When CuI (F-43m) is measured, the volume is 29.08 Å³/atom (diffraction).
Q: What does MS2 give for zinc-blende copper iodide?
A: The volume is 26.8 Å3/atom.

Task: estimate the DFT (LDA) result for Nb2CN (space group P4/mmm).
Answer: volume 10.6 Å3/atom